Computed values

Q: What does DFT (LDA) give for Cs2LiVS4 (space group Fddd) (uniaxial strain ∥ [010]: +1.2%)?
A: The average volume per atom is 27.7 Å³ per atom.
Experiment gives unstrained Cs2LiVS4 (Fddd) a volume of 29.98 Å³/atom (diffraction).

Task: estimate the DFT-r2SCAN result for Zr4WC5 (space group R-3m) (+1% biaxial strain parallel to (0001)).
Answer: average volume per atom 12.6 Å³ per atom